Q: What does HSE06 give for SrCa2O3 [P-3m1]?
A: The computed electronic band gap is 5.0 eV.

Q: What does AM05 give for rock-salt strontium sulphide (uniaxial [111] strain of +1.6%)?
A: The strain energy E_s is 1.500 meV/atom and the stress along the uniaxial loading direction (positive for tension) is 1.121 GPa.

Q: What does r2SCANh give for LaCuSnS3 [P21/m] (-2% biaxial strain in the (001) plane)?
A: The computed electronic band gap is 2.0 eV.

Q: What does HSE12s give for MgZnPb2As4 [I-4] (+2.4% uniaxial strain along [100], other dimensions held)?
A: The computed electronic band gap is 0.0 eV.

Task: estimate the GGA-PBEsol result for Sc4MoWN8 [F222, #22].
Answer: compression modulus 152 GPa

Q: What does LDA give for half-Heusler VCoSn [F-43m, #216] (remark: doubtful)?
A: The hole eff. mass (directional harmonic avg.) is 1.497 m_e.

Task: estimate the r²SCAN result for GeS2 [I-42d] (+3% biaxial strain in the (001) plane, other dimensions held).
Answer: wavenumber of the lowest-lying optical phonon at the Brillouin zone centre (negative if imaginary) 94.85 cm-1

Q: What does MACE-MPA-0 (machine-learned potential) give for ZrMo5Ge2 [P-4m2, #115]?
A: The wavenumber of the lowest-lying optical phonon at the Brillouin zone centre (negative if imaginary) is 104.0 cm-1.

Q: What does PET-OMat-S (machine-learned potential) give for NbPt2Zn3 [P4/mmm, #123] (remark: without LO-TO splitting)?
A: The maximum zone-center phonon frequency (no LO-TO splitting) is 215 cm-1.

Q: What does r2SCAN-L give for Ag2SiSe3 [Imm2, #44] (remark: doubtful: it includes the strain energy of another functional's geometry)?
A: The heat of formation is -0.2 eV atom⁻¹.

Q: What does mBEEF give for CaLa2ZrO6 [R3]?
A: The atomic volume is 15 Å³/atom.

Q: What does PET-OMat-S (machine-learned potential) give for Mg4PtCuGe2 [P-6m2]?
A: The compression modulus is 72 GPa.

Task: estimate the MS2 result for TaNbVN3 [P3, #143] (remark: doubtful: it includes the strain energy of another functional's geometry).
Answer: heat of formation -1.1 eV atom⁻¹

Task: estimate the HSE06 result for LiBiOSe [P4/nmm, #129] (-2.25% biaxial strain in (001), no Poisson relaxation).
Answer: computed electronic band gap 2.2 eV

When unstrained KNbO3 (P4mm) is measured, the volume is 12.98 Å³/atom (diffraction).
Q: What does AM05 give for rhombohedral potassium niobium oxide [R3m, #160] (+1.6% isotropic strain within the (11-20) plane)?
A: The atomic volume is 13 Å³/atom.

Task: estimate the AM05 result for bcc potassium metal.
Answer: mean density of states in a window of roughly ±0.2 eV centred on E_F 0.754 states/eV per atom and avg. Fermi velocity v_F 8.249 10⁵ m/s